Calculated properties

- Y3Cu2 [Cmmm], (110) surface, 4.2 Å film: HSE06 (remark: doubtful: it includes the strain energy of another functional's geometry) surface energy per unit area 1.24 J m⁻²
- Au4Ag3Al [P4/mmm], neutral Ag antisite on the Au site (13-fold site), 32-atom host supercell, chemical potentials taken from the elemental phases: MACE-MPA-0 (machine-learned potential) formation energy E_f 0.28 eV
- Sr2ZnTeO6 [C2/m]: PBEsol calculated largest gap near E_F 1.742 eV, calculated HOMO-LUMO energy gap ΔE_HL 1.742 eV; vs measured: band gap 4.14 eV (powder, 298 K, diffuse reflectance)
- CaMgAu2(110) [P4/mmm], 7.2 Å thin film: HSE06 electron work function 3.22 eV
- Pb2SnSeTe2 [P1], neutral vacant Te site (site 2 of 4), 24-atom simulation cell: HSE06 calculated HOMO-LUMO energy gap ΔE_HL 0.096 eV
- La6BiSe5 [C2/m], substitutional Te on the Se site (site 1 of 3), 1 of 15 replaced: r2SCAN lattice parameter a 7.627 Å, unit cell dimension b 13.20 Å, lattice parameter c 7.644 Å, average of the 6 shortest interatomic distances from the doping site 3.184 Å, relative change in volume per atom 1.138 %
- B4PAsBiSb [Pm]: PET-OMAD-S (machine-learned potential) E_f 0.32 eV per atom
- Ga3PAsSb [Pm], Si substituting for Ga (site 6 of 6), 1 in 12: HSE06 (remark: doubtful: it includes the strain energy of another functional's geometry) substitutional energy 1.68 eV
- YScPd4Sn2 [R-3m], substitutional In on the Sn site, 1 of 8 replaced: SCAN+rVV10 density of states within about 0.4 eV of the Fermi energy 0.459 states/eV per atom
- Mg3WRh4 [I4/mmm], (100) surface, 10.9 Å film: WC (remark: doubtful: it includes the strain energy of another functional's geometry) surface energy per unit area 2.06 J m⁻²
- VRh8, slab model of the (100) surface, ~8 Å slab cut parallel to the {110} planes of the cubic parent structure: PBEsol density of states within about 0.2 eV of the Fermi energy 1.213 states/eV per atom
- Ru2Rh2Co3 [R3m], (11-20) surface, 3.9 Å film: PBEsol calculated VBM–CBM gap 0.00 eV
- RuCu3Al8 [Pm-3m], substitutional Zn on the Cu site, 1 of 6 replaced: HSE06 substitutional energy 0.47 eV
- α-sodium thioantimonate, neutral H at an interstitial site, 32-atom simulation cell: HSE06 calculated largest gap near E_F 0.945 eV, calculated HOMO-LUMO energy gap ΔE_HL 0.945 eV, net spin magnetization integrated over the cell 1 Bohr magnetons, maximum spin magnetic moment on a single atom 0.203 Bohr magnetons
- Cu2HgSiS4 [Pmn21], substitutional Mn on the Hg site, 1 of 4 replaced: r2SCAN+rVV10 substitutional energy -1.75 eV
- Hf3Ta4NbC8 [Cm], substitutional N on the C site (site 2 of 8), 1 of 24 replaced: PBEsol density of states within about 0.4 eV of the Fermi energy 0.282 states/eV per atom
- HfTaS2Te2 [P3m1]: rev-vdW-DF2 density of states within about 0.4 eV of the Fermi energy 0.473 states/eV per atom
- ZrTi2Se6 [C2/m], 2D sheet, number of layers: 1: rev-vdW-DF2 (remark: doubtful: it includes the strain energy of another functional's geometry) E_f -1.12 eV per atom
- K2NiF4-type dicalcium silicate, substitutional Ba on the Ca site, 1 of 10 replaced: B3PW91 calculated largest gap near E_F 6.226 eV, calculated HOMO-LUMO energy gap ΔE_HL 6.226 eV
- Cd2Zn2Se3Te [R3m]: Stillinger-Weber (force field) (remark: without LO-TO splitting) highest phonon wavenumber at q = 0 (without LO–TO splitting) 307 1/cm
- GeBi2Te4 [R-3m]: r2SCAN+rVV10 lattice parameter a 4.330 Å, lattice parameter c 42.08 Å; vs measured: a = 4.318, c = 41.259 Å (trigonal, XRD)
- HfZr2Ru9C3 [P-3m1]: MS1 (remark: doubtful: it includes the strain energy of another functional's geometry) mixing energy relative to HfRu3C and ZrRu3C in the Pm-3m structure 0.260 meV atom⁻¹
- CoAuCu4Sn6(100) [C2/m], 18.7 Å thin film: PBEsol electron work function 4.58 eV
- VAl2B2O7 [R32], Hf substituting for V, 1 in 4: r2SCAN substitutional energy 1.73 eV